With WC, we obtain for Be2SSe (space group P-4m2) (+1.6% uniaxial strain along [110]) a theoretical direct band gap of 2.541 eV.
With r²SCAN+D3(BJ), we obtain for cesium sodium lanthanum iodide (CsNa₂LaI₆) (space group No. 146) a theoretical direct band gap of 3.491 eV.
Calculations on the Mg-Cu-Ga compound Mg₄CuGa (space group No. 97) with DFT (PBEsol) yield a ΔHf of -0.11 eV/atom.
With hybrid DFT (HSE06), we obtain for the Hf-Ti-Au compound HfTiAu₂ (space group No. 99) a ΔHf of -0.49 eV/atom.
Calculations on hexagonal WSi₂ (+0.5% [11̄00] uniaxial strain) with MACE-MPA-0 (machine-learned potential) yield an average volume per atom of 13.4 Å³/atom. When unstrained WSi2 (I4/mmm) is measured, the volume is 13.48 Å³/atom (diffraction).
Calculations on iron nickel telluride (FeNi₂Te₃) (space group No. 167) with DFT (LDA) yield a net spin moment of 0.31 Bohr magnetons per atom.
Calculations on Mg3Mn2HgS6 (space group P3m1) with PET-OMat-S (machine-learned potential) (remark: not the ground state; without LO-TO splitting) yield a highest-frequency Γ mode without LO–TO splitting of 366 1/cm.
With MACE-MPA-0 (machine-learned potential), we obtain for lead mercury telluride (PbHg₄Te₅) (space group No. 44) a ΔHf of -0.18 eV/atom.
With PET-OMAD-S (machine-learned potential), we obtain for Os₄Si₃Ge (space group No. 146) a ΔHf of -0.27 eV/atom.
With DFT (r2SCAN), we obtain for YSc2AlInN5 (space group Cm) an average volume per atom of 11.8 Å³/atom.
With rev-vdW-DF2, we obtain for zirconium selenide (ZrSe₂) (space group No. 166) (at 4 gigapascals) an average volume per atom of 23.6 Å³/atom.
With HSEsol, we obtain for the Ti-Fe-Co-Ga compound TiFeCoGa (space group No. 216) a theoretical direct band gap of 0.957 eV.
Calculations on Ge4STe3 (space group R-3m) with DFT (r2SCAN) yield a ΔHf of -0.01 eV/atom.
With SCAN, we obtain for ZrMoSi4C6 (space group Pmm2) a DOS within ~0.4 eV of EF of 0.183 states/eV per atom.
With PET-OMat-S (machine-learned potential), we obtain for the Ca-La-Ag compound CaLaAg₄ (space group No. 44) an average volume per atom of 24.4 Å³/atom.
Calculations on Ge₂PtS₆ (space group No. 12) with OFR2 yield a theoretical energy band gap of 0.87 eV.